* antiperovskite La3InN [Pm-3m]: r2SCAN meta-GGA average volume per atom 27.2 Å3/atom; vs experiment: volume 26.96 Å³/atom (diffraction)
* zinc-blende BeSe [F-43m], at 4 GPa: DFT-LDA average volume per atom 15.8 Å3/atom
* Ti3InN4 [Pm-3m]: PET-OMAD-S (machine-learned potential) average volume per atom 10.2 Å3/atom
* Ti2TaWN2 [P4mm]: r2SCAN meta-GGA average volume per atom 12.3 Å3/atom
* Sr4Cl7F [P-43m]: PET-OMAD-S (machine-learned potential) average volume per atom 26.1 Å3/atom
* Rh4Al3Zn [Im-3m]: DFT (PBEsol) average volume per atom 13.1 Å3/atom
* rock-salt SrS [Fm-3m], at 6 GPa: DFT (PBEsol) average volume per atom 24.2 Å3/atom; vs experiment: SrS (Fm-3m) at ambient pressure: volume 27.26 Å³/atom (diffraction)
* NaCl-type calcium telluride, at 8 GPa: r²SCAN+D3(BJ) average volume per atom 27.7 Å3/atom; vs experiment: CaTe (Fm-3m) at ambient pressure: volume 31.93 Å³/atom (diffraction)
* HfCo2Si2 [I4/mmm]: DFT-LDA average volume per atom 12.6 Å3/atom
* TaRhCo2 [P4/mmm]: DFT (PBEsol) average volume per atom 12.5 Å3/atom
* ordered W0.875Mo0.125 [Pm-3]: r2SCAN meta-GGA average volume per atom 16.1 Å3/atom
* HgAl2Te4 [I-4]: DFT (PBEsol) average volume per atom 31.7 Å3/atom